Mn7C (P-1) / r2SCAN / magnetic moment: 0.00 μ_B/atom
FeNi4AsTe2 (Pc, No. 7) / r2SCAN / ΔEf: -0.15 eV per atom
K3Si3N5 (P-1, No. 2) / HSE06 / theoretical bandgap: 3.72 eV
Fe9Al13Ge2 (P2/m, No. 10) / r2SCAN / bulk modulus B0: 124 GPa
W2Tc2H3(021) surface (Pbam, No. 55) / r2SCAN / specific surface energy: 2.32 J/m^2
SrAu5Al2As (Pmn21) / r2SCAN / magnetic moment: 0.00 μ_B/atom
CuGa3O6 (Pc, No. 7) / r2SCAN / maximum on-site magnetic moment: 0.92 μB / magnetization: 0.00 T / energy of the lowest non-ferromagnetic order relative to the ferromagnetic state: -100 meV per magnetic atom
SrCuMoN3 (P2_1/c, No. 14), spin polarisation off / r2SCAN / mean atomic volume: 15.1 Å3/atom
CrRu2Rh2 (I4/mmm, No. 139) / r2SCAN / magnetic moment: 0.00 μ_B/atom
CuZr2O5 (C2, No. 5) / r2SCAN / maximum on-site magnetic moment: 0.65 μB / magnetization: 0.00 T / energy of the lowest non-ferromagnetic order relative to the ferromagnetic state: -39 meV per magnetic atom
Hf2NiGe (P21/m) / r2SCAN+DMFT at 600 K with a fixed double counting, paramagnetic / gap in the paramagnetic DMFT spectral function: 0.0 eV / mass renormalisation factor within DMFT: 1.05 / Sommerfeld parameter γ per f.u. in dynamical mean-field theory (DMFT): 6.1 mJ/(mol K²) / maximum root-mean-square z component of the instantaneous local moment in DMFT: 1.04 μB / DMFT long-time local moment along one axis in the paramagnetic state, maximum over sites: 0.05 μB
BaCuO2 (Pnma) / r2SCAN+U / ΔEf: -1.89 eV per atom
La2In3N5 (P21) / r2SCAN / magnetic moment: 0.00 μ_B/atom
FePd6Au (P4/mmm, No. 123) / r2SCAN / volumetric mass density: 12.35 g/cc / density of states at the Fermi energy: 0.73 per eV per atom
Co6Ir (Fm-3m, No. 225) / r2SCAN / magnetic moment: 1.73 μ_B/atom
Sc4Mn2CH (Fd-3m, No. 227), spin polarisation off / r2SCAN / ΔEf: 0.15 eV per atom
AgZn5C3 (Pmc2_1, No. 26) / r2SCAN / magnetic moment: 0.00 μ_B/atom
Y2ZnNiSe5 (Cm, No. 8) / r2SCAN+rVV10 / ΔEf: -1.42 eV per atom
zirconium(IV) nitride (Fd-3m, No. 227) / the learned potential PET-MAD, at its own relaxed structure and not DFT's / MLIP-relaxed volume: 13.55 Å3/atom / E_f (MLIP energies, MLIP-relaxed geometries): -1.817 eV per atom / formation energy with respect to competing phases, with relaxations and energies from the same ML interatomic potential: 7 meV atom⁻¹ [expt.: Zr3N4 (I-43d): volume 10.94 Å³/atom (diffraction)]
TbMgPb (I4/mmm, No. 139) / r2SCAN / ΔEf: -0.58 eV per atom
naphthalene (P2_1/c, No. 14) / r2SCAN+rVV10 / volumetric mass density: 1.30 g/cc / decomposition energy (negative if stable): 138 meV atom⁻¹ / cohesion energy: 5.33 eV per atom
ZnWN2(0001) surface (R3m, No. 160) / r2SCAN (remark: may be polar) / specific surface energy: 1.55 J/m^2
ScWAs3 (P21/m) / r2SCAN+rVV10 / ΔEf: -0.60 eV per atom
TiNbAs2 (P21/m), (101) surface / r2SCAN / specific surface energy: 1.29 J/m^2